| formula | space group | system | functional | remark | calculated band gap Eg [eV] | experiment |
|---|---|---|---|---|---|---|
| ordered In0.5GaAl0.5NAs | Pm, #6 | P = 4 GPa | HISS | - | 0.00 | - |
| ordered TiTaSi0.25Ge0.75 | Amm2, #38 | under biaxial strain of -1.2% in the (100) plane | HSE03 | - | 0.00 | - |
| LaY3Sb2Se2 | Pm | -1% biaxial strain in the (100) plane | DFT-HSE06 | - | 0.00 | - |
| CuC2N3 (copper(I) dicyanamide) | Cmcm, #63 | - | rev-vdW-DF2 | - | 2.13 | - |
| GaAl2N3 | I-4m2, #119 | uniaxial strain ∥ [001]: -1.5% | PBE0 | - | 5.27 | GaAl2N3 (alloy, P63mc): band gap 4.87 eV (film, optical transmittance and reflectance) |
| Cu2ZnSiSeSTe2 | Cm, #8 | - | HISS | - | 1.40 | - |
| Cs3Rb2AuSb2 | R-3m, #166 | - | DFT (LDA) | - | 0.70 | - |
| TiNH | F-43m, #216 | keeping the ZrNH lattice | AM05 | - | 0.36 | - |
| Li3TaO4 (lithium orthotantalate) | C2/m, #12 | under biaxial strain of +2% in the (001) plane | DFT-HSE06 | - | 4.00 | unstrained Li3TaO4 (alloy, Fm-3m): band gap 4.65 eV |
| titanite-type CaGe2O5 | C2/c, #15 | uniaxial strain ∥ [010]: -3% | DFT-HSE06 | - | 4.79 | - |
| Na2MnGeS4 | I-4, #82 | - | DFT-HSE06 | - | 3.40 | - |
| Zn3Al | C2/m, #12 | under biaxial strain of -2% in the (010) plane | DFT-PBEsol | - | 0.00 | - |
| Cs2KZrOH5 | I4mm, #107 | - | RS-DDH | - | 4.47 | - |
| Ti2NiAu | P4mm, #99 | (100) in-plane biaxial strain of +2.4%, no out-of-plane cell relaxation | SCAN | - | 0.00 | - |
| Ga2GeTe | I-42d, #122 | - | DFT (LDA) | - | 0.34 | - |
| ordered Hf0.5Ti0.5GeO4 | I-4, #82 | - | B3PW91 | - | 4.56 | - |
| Sr2Cu2CdO2S2 | I4/mmm | - | DFT-HSE06 | - | 1.25 | - |
| Pd4Pt4Ag | I4/mmm, #139 | - | HSE12s | - | 0.00 | - |
| ordered Na0.5Li0.5BeP | P-3m1, #164 | - | DFT-HSE06 | - | 2.25 | - |
| HfRuI6 | P-31m, #162 | (0001) in-plane biaxial strain of +1.5%, no out-of-plane cell relaxation | HISS | - | 3.01 | - |
| ordered Mg0.75Zn0.25O | Pmmm, #47 | - | DFT-r2SCAN | - | 3.75 | - |
| La4O4TeS | Cmmm, #65 | under biaxial strain of +0.8% in the (100) plane | DFT-HSE06 | - | 3.24 | - |
| BeZnGe2As4 | I-42m | - | DFT (LDA) | - | 0.00 | - |
| Mg2SeI2 | P-3m1, #164 | keeping the Mg2SeBr2 lattice | RS-DDH | - | 3.39 | - |
| ZrAgGe2 | P4/nmm, #129 | - | DFT-HSE06 | - | 0.00 | - |
| K3GaP2O8 | C2/m, #12 | - | DFT (LDA) | - | 4.27 | - |
| TiSnO4 | Cmmm, #65 | - | mBJ | - | 2.98 | - |
| anti-La2O3-type magnesium nitride | - | - | DSH | - | 3.24 | Mg3N2 (anti-bixbyite, Ia-3): band gap 2.8 eV |
| PbSnSSe | R3m, #160 | under biaxial strain of +0.8% in the (0001) plane | SCAN | doubtful: the gap is so narrow that the bands may be crossed or inverted | 0.07 | - |
| ordered CsSnBr0.5Cl2.5 | Cm, #8 | - | evGW0@r2SCAN | - | 4.51 | - |
| Pb2Cl5F | I4mm, #107 | - | HISS | - | 2.26 | - |
| SnTiO3 | P21/m | +1.2% biaxial strain in the (010) plane | DFT-HSE06 | - | 3.14 | unstrained SnTiO3 (R-3): band gap 1.82 eV (powder, diffuse reflectance) |